Calculated properties

compound	space group	measured	method	volume per atom [A^3/atom]
Ti3Ru2Rh2Sn4	R-3m	-	r²SCAN	18.9
LaRhTe	F-43m	-	r²SCAN	25.6
Cs3CdBr5	I4/mcm	volume 40.29 Å³/atom (diffraction)	GGA-PBE	43.8
MnRuO4	I41md	-	r²SCAN	9.9
Cs3ReO5	Cmcm	-	r²SCAN	21.7
InPaO4	P2/c	-	r²SCAN+rVV10	12.7
Mg2CuAlGe2	P-4m2	-	GGA-PBE	17.9
YCuSeS	P21/c	-	r²SCAN+D4	19.4
ZnMnF6	R-3	-	r²SCAN	11.7
Cu2ZnTiTe4	I-42m	-	r²SCAN+rVV10	27.1
CoSn3Se8	P-3m1	-	r²SCAN+rVV10	23.3
LaPtGe	Amm2	-	r²SCAN	23.1